Computed values

Crystal	Space group	System	Method	Remark	Result	measured
WSSe	P-6m2	-	PBE+D3(BJ)	-	theoretical widest gap near the Fermi level 0.593 eV; theoretical gap between filled and empty levels 0.593 eV	WSSe (P3m1): optical gap 1.89 eV (film, 1 layer, 4 K, reflectance contrast and photoluminescence)
Sn3PtS7Se	R3m	neutral Va_S center (site 3 of 3), supercell of 24 atoms	r2SCANh	-	theoretical widest gap near the Fermi level 1.040 eV; theoretical gap between filled and empty levels 1.040 eV	-
GeSiN2O	P21	-	DFT-LDA	-	theoretical widest gap near the Fermi level 3.989 eV; theoretical gap between filled and empty levels 3.989 eV	-
Ag4Br3Cl	Pm-3m	Zn_Ag center (next to 6 Br), site fraction 1/16	r²SCAN	-	theoretical widest gap near the Fermi level 1.025 eV; theoretical gap between filled and empty levels 0.000 eV	-
InGa3Se3S	P3m1	neutral Ga_In center, supercell of 32 atoms	HSE06@PBE	-	theoretical widest gap near the Fermi level 1.431 eV; theoretical gap between filled and empty levels 1.431 eV	-
Sc6InN7	C2/m	C_N center (site 2 of 4), site fraction 1/14	GGA-PBEsol	-	theoretical widest gap near the Fermi level 0.251 eV; theoretical gap between filled and empty levels 0.000 eV	-
CdZnSSe	R3m	-	HSEsol	-	theoretical widest gap near the Fermi level 2.254 eV; theoretical gap between filled and empty levels 2.254 eV	Cd0.5Zn0.5S0.5Se0.5 (wurtzite, P63mc): band gap 2.43 eV (film, 300 K, optical transmission)
beta-Ge3N4	P63/m	Si_Ge center, site fraction 1/12	HSE06@PBE	-	theoretical widest gap near the Fermi level 3.508 eV; theoretical gap between filled and empty levels 3.508 eV	-
Na2ZnHfO4	C2/m	La_Hf center, 16.7% La doping	GGA-PBEsol	-	theoretical widest gap near the Fermi level 2.907 eV; theoretical gap between filled and empty levels 0.000 eV	-
SiC	P-6m2	In_Si center (site 1 of 2), site fraction 1/18	GFN1-xTB (tight binding)	doubtful: it relaxed to a cell whose proportions differ from the given one's by over 8%	theoretical widest gap near the Fermi level 1.777 eV; theoretical gap between filled and empty levels 0.000 eV	undoped SiC (phase not stated): band gap 3.0 eV (300 K, hexagonal polytype, c = 15.117 A)
w-BN	P63mc	-	HSEsol	-	theoretical widest gap near the Fermi level 6.457 eV; theoretical gap between filled and empty levels 6.457 eV	BN (hexagonal, P63/mmc): band gap 6.0 eV
NaTlO2	R-3m	Cl_O center, site fraction 1/14	LAK	-	theoretical widest gap near the Fermi level 1.011 eV; theoretical gap between filled and empty levels 0.000 eV	-
K4ZnAsP	R3m	Li_Zn center, site fraction 1/4	HSE	-	theoretical widest gap near the Fermi level 0.966 eV; theoretical gap between filled and empty levels 0.479 eV; largest spin moment on one atom 0.219 μB	-
2H-WS2	P63/mmc	neutral S_W center, supercell of 24 atoms	HSE	doubtful	theoretical widest gap near the Fermi level 0.578 eV	undoped WS2 (P63/mmc): band gap 1.4 eV (indirect, bulk)
alpha-LiIO3	-	neutral Li_I center, supercell of 30 atoms	HSE	-	theoretical widest gap near the Fermi level 2.236 eV; theoretical gap between filled and empty levels 0.000 eV; net spin moment of the cell 2 μB; largest spin moment on one atom 0.218 μB	undoped LiIO3 (P63): band gap 4.37 eV (298 K)
Rb2O6IBr	R3m	N_O center (next to 1 I), 4.17% N doping	r2SCAN+D3(BJ)	-	theoretical widest gap near the Fermi level 1.621 eV; theoretical gap between filled and empty levels 1.326 eV	-